Calculated properties

| Crystal | Symmetry | System | Method | Result | measured |
|---|---|---|---|---|---|
| Ga$_4$C | #166 | biaxially strained by +0.5% in the (0001) plane | r²SCAN | density of states within about 0.4 eV of the Fermi level 0.212 states/eV per atom; energy relative to the unstrained cell 0.379 meV/atom; mean in-plane stress, positive in tension 0.637 GPa | - |
| KRb3Ni2O4 | Amm2, #38 | +1.2% biaxial strain in the (001) plane | WC | largest spin moment on one atom 1.186 μB | - |
| Ni$_3$Sn$_4$ | #12 | uniaxial strain ε = -1.5% along [001] | GGA-PBEsol | density of states within about 0.2 eV of the Fermi level 0.408 states/eV per atom; energy relative to the unstrained cell 1.790 meV/atom; uniaxial stress, positive in tension -2.146 GPa | - |
| Ag | - | - | GGA-PBE | volume 17.8 Å³/atom | volume = 17.06 Å³/atom (diffraction) |